Simulation summary

## yttrium trichloride (space group C2/m)
DFT (PBE) results
volume per atom: 36.1 A^3/atom
lab value: volume = 31.05 Å³/atom (diffraction)

## thallium lead triiodide (space group Cmcm)
MS2 results
volume per atom: 41.1 A^3/atom
lab value: volume = 40.81 Å³/atom (diffraction)

## Na2IrO3 (space group C2/m)
DFT (PBE) results
volume per atom: 11.7 A^3/atom

## NaCl-type lanthanum monophosphide
DFT (r2SCAN) results
volume per atom: 28.0 A^3/atom
lab value: volume = 27.34 Å³/atom (diffraction)